Calculated properties

Compound	Symmetry	Case	Functional	Result	experiment
TlNbI₆	R3	-	r²SCAN+rVV10	G 6 GPa; E-modulus 15 GPa	-
Al4GeSiTe2	I-42m	-	r²SCAN+rVV10	G 33 GPa; E-modulus 84 GPa	-
LaAuSc₂Te₆	Cmc2₁	-	r²SCAN	magnetization M 0.00 Bohr magnetons per atom	-
CuGa₂	Fm3̄m	-	r²SCAN	bulk modulus 91 GPa	-
KNa₃InGa₃BiSb₁₅	Pm	-	HSE06	calculated minimum direct energy gap 0.67 eV	-
Sr₃PbS₄	I4/mmm	-	r²SCAN+rVV10	average effective mass of the heavier carrier 0.29 mₑ	-
Be₃MoN₄	P4̄3m	-	r²SCAN	bulk modulus 197 GPa	-
La₃Co₂NbO₉	P2₁/c	-	r²SCAN+U	formation enthalpy -3.02 eV atom⁻¹	-
La₅Ir₃	I4̄	-	r²SCAN	bulk modulus 55 GPa	-
ordered Sn₀.₅Ge₀.₅F₃	R3̄	-	r²SCAN+rVV10	calculated minimum direct energy gap 4.66 eV	-
Ge₄SiS₆	Cc	-	r²SCAN	ε_elec from r2SCAN 7.43	-
KNbSe₂	P6₃/mmc	-	r²SCAN+rVV10, from the elastic constants	polycrystalline longitudinal sound velocity 4.82 km/s; S-wave velocity VS of the polycrystalline aggregate 2.84 km/s; Debye temperature θD calculated from elastic constants 331 K	-
Ge₃As₂Te₆	Cm	-	r²SCAN with spin-orbit coupling	VB-edge spin splitting Δv from r2SCAN 71 meV; r²SCAN spin-splitting energy ΔE at the CBM 96 meV; r2SCAN k-linear spin-splitting coefficient at the CBM 1.89 eV Å; Rashba contribution to the spin texture at the conduction band edge (r2SCAN) 50 %; r²SCAN single-axis weight of the spin polarisation at the bottom of the conduction band 100 %	-
Sn₃S₄	Pm3̄m	-	r²SCAN+rVV10	average volume per atom 23.4 Å^3/atom	-
wurtzite MgO	P63mc	-	a learned potential, harmonic, on a structure that the potential relaxed and DFT didn't	lowest Γ-point optical phonon frequency from a machine-learned potential (negative if imaginary) 203 cm⁻¹; ω_max(Γ) (MLIP, no LO-TO splitting) 550 cm⁻¹; lowest cell-doubling zone-boundary phonon frequency (MLIP, imaginary modes shown as negative) 146 cm⁻¹; most negative phonon frequency (MLIP, 0 if no imaginary modes) 0 cm⁻¹; maximum phonon frequency (machine-learning potential) 770 cm⁻¹; average vibrational frequency calculated with a machine-learned force field 414 cm⁻¹	MgO (rocksalt, Fm-3m): highest zone-centre phonon = 396.5 cm⁻¹ (single crystal, 295 K, infrared reflectance)
ordered Mg₀.₆₂₅Hg₀.₃₇₅	P6₃/mcm	-	r²SCAN	calculated electronic band gap 0.00 eV	band gap = 0 eV (hP16 (Mn5Si3 type), a metal, no gap)
FeSi2	P4/mmm	-	r²SCAN	formation enthalpy -0.22 eV atom⁻¹	formation enthalpy = -77.8 kJ/mol, or -0.269 eV/atom (tetragonal)
Ga₂AlP₃	P3m1	-	G0W0 from r²SCAN, before the exciton	calculated fundamental gap from G0W0 without electron–hole interaction 2.49 eV	-
NiCuGaAl	F-43m	-	r²SCAN	G 53 GPa; E-modulus 142 GPa	-
CsSbS₂	C2/c	-	r²SCAN+rVV10	average volume per atom 35.5 Å^3/atom	CsSbS2 (P21/c): volume = 32.64 Å³/atom (diffraction)
AcTaO₄	P2₁/c	-	r²SCAN	average volume per atom 14.3 Å^3/atom	-
BeO	Pnma	(1 0 0)-oriented surface	r²SCAN+rVV10	specific surface energy 1.33 J m⁻²	-
Ba₃Ru₂O₁₀	Cm	-	r²SCAN	formation enthalpy -1.86 eV atom⁻¹	-
CuPt₂O₃	Cccm	temperature: 300	r²SCAN+rVV10	four-phonon contribution to the total scattering rate of heat-carrying phonons at room temperature (BTE, r2SCAN) 12.4 %; Λ at κ_cum/κL = 0.5 (r2SCAN phonon BTE, 300 K) 259.6 nm	-